DFT-r2SCAN run on Cu2GeSe3 (P31m, #157) finished: formation energy = -0.2 eV/atom; vs experiment: Cu2GeSe3 (Cc): formation enthalpy = -170 kJ/mol (at 298 K, by electromotive force measurements)
r2SCAN+rVV10 run on In2Ga4AlP7 (Imm2, #44) finished: formation energy = -0.5 eV/atom
DFT-HSE06 run on Pt2Ni2CuRu3 (Fmmm, #69) finished: formation energy = 0.2 eV/atom
SevenNet-l3i5+D3(BJ) (machine-learned potential) run on AgHgPO4 (Pc, #7) (remark: doubtful: it relaxed to a cell whose proportions differ from the given one's by over 8%) finished: formation energy = -1.2 eV/atom